{"formula": "Ga2Te5(110) surface", "sg": "I4/m", "xc": "r2SCAN+rVV10", "VBM depth below vacuum [eV]": 5.18}
{"formula": "Al4SiC4", "sg": "Pnma", "xc": "r2SCAN+rVV10", "cell volume per atom [Å³/atom]": 11.1, "experiment": "Al4SiC4 (P63mc): volume 11.20 Å³/atom (298 K, diffraction)"}
{"formula": "Ba2InSbO6", "sg": "Fm-3m", "xc": "r2SCAN", "K_0 [GPa]": 149}
{"formula": "Sr4Al6O12Te sodalite", "xc": "diffusion Monte Carlo on cohesion (with LDA's fixed nodes, against r2SCAN)", "ΔE_coh (DMC − DFT) [eV/atom]": -0.03}
{"formula": "Gd2Ti2O7", "sg": "Fd-3m", "xc": "HSE06", "calculated bandgap energy [eV]": 4.42, "experiment": "band gap 3.5 eV (cubic pyrochlore)"}
{"formula": "Cu3Au-type MnZn3", "xc": "r2SCAN", "cell volume per atom [Å³/atom]": 13.8, "experiment": "volume 14.38 Å³/atom (diffraction)"}
{"formula": "perovskite YVO3", "sg": "Pnma", "xc": "r2SCAN", "G [GPa]": 92, "Young's modulus E [GPa]": 239}
{"formula": "Mn4Fe2Ga3", "sg": "I4/mmm", "case": "double counting: fixed, bands: r2scan, kelvin: 600", "xc": "r2SCAN+DMFT at 600 K with a fixed double counting, paramagnetic", "PM-state E_gap (DMFT) [eV]": 0.0, "maximum persistent local magnetic moment along one axis in the paramagnetic state (DMFT) [Bohr magnetons]": 3.03, "largest instantaneous local magnetic moment along one axis from DMFT [Bohr magnetons]": 3.32}
{"formula": "Li2Ca2P6O18·8H2O", "sg": "P-1", "xc": "r2SCAN+rVV10", "cell volume per atom [Å³/atom]": 9.9}
{"formula": "CsCaPO4", "sg": "P21/m", "xc": "r2SCAN", "magnetic moment [Bohr magnetons per atom]": 0.00}
{"formula": "Cu6ZnSi(211) surface", "sg": "Fm-3m", "xc": "r2SCAN", "surface energy σ [J/m^2]": 1.52}
{"formula": "cubic spinel ZnGa2O4", "xc": "r2SCAN+rVV10", "G [GPa]": 87.3, "Young's modulus E [GPa]": 229, "experiment": "Young's modulus 227 GPa (polycrystal)"}
{"formula": "Au7Tl2", "sg": "R-3m", "xc": "r2SCAN", "formation energy [eV/atom]": 0.00}
{"formula": "CrTaO4", "sg": "I41md", "xc": "r2SCAN+U", "K_0 [GPa]": 233, "experiment": "CrTaO4 (alloy, P42/mnm): bulk modulus 181 GPa"}
{"formula": "D011 NiAl3", "xc": "r2SCAN", "magnetic moment [Bohr magnetons per atom]": 0.00}
{"formula": "La8Ge5Te(110) surface", "sg": "I-4", "xc": "r2SCAN", "surface energy σ [J/m^2]": 0.86}